r²SCAN gives Sr$_{2}$ZrSnO$_{6}$ [P4/mmm, No. 123] an atomic volume of 13.9 Å³/atom.
r²SCAN+D4 gives InGa3TeSe3 [P3m1] an atomic volume of 27.3 Å³/atom.
PW91 gives PbBi [P4/mmm, No. 123] (-2% isotropic strain within the (110) plane) a near-Fermi-level density of states (DOS, window half-width ≈ 0.2 eV) of 0.519 states/eV per atom and a mean Fermi velocity ⟨v$_{F}$⟩ of 10.90 10⁵ m/s.
EAM (force field) predicts that WMoAl$_{10}$ [P312, No. 149] (+2% biaxial (0001) strain at constant perpendicular cell length) has a strain energy E$_{s}$ of 5.906 meV per atom and a mean biaxial stress (tension positive) of 2.486 GPa.
r²SCAN predicts that Li$_{4}$Ga$_{4}$SSe$_{7}$ [P3m1, No. 156] has a near-Fermi-level density of states (DOS, window half-width ≈ 0.4 eV) of 0.110 states/eV per atom.
r²SCAN predicts that a sheet of Zr3SSe3Te2 has a VBM depth below vacuum of 5.23 eV.
As measured, MgAu (Pm-3m) has a volume of 17.48 Å³/atom (diffraction). GGA-PBE predicts that B2 MgAu [Pm-3m] has an atomic volume of 18.2 Å³/atom.
r²SCAN predicts that CsGeFI$_{2}$ [Pm, No. 6] has a calculated band gap of 1.11 eV.
LDA+U predicts that HfZrGe$_{2}$O$_{8}$ [Cm, No. 8] has a calculated smallest direct gap of 3.897 eV.
PET-OMat-S (machine-learned potential) predicts that CoCuSn$_{2}$ [P$\bar{6}$m2, No. 187] (remark: without LO-TO splitting) has a highest phonon wavenumber at q = 0 (without LO–TO splitting) of 222 cm^-1.
DFT-LDA gives Y$_{2}$GaVO$_{7}$ [Cm, No. 8] (remark: doubtful) a hole eff. mass (directional harmonic avg.) of 3.425 m₀.
r²SCAN gives Cu$_{2}$BiGaO$_{4}$ [P$\bar{3}$m1, No. 164] a formation energy from the elements of -1.04 eV/atom.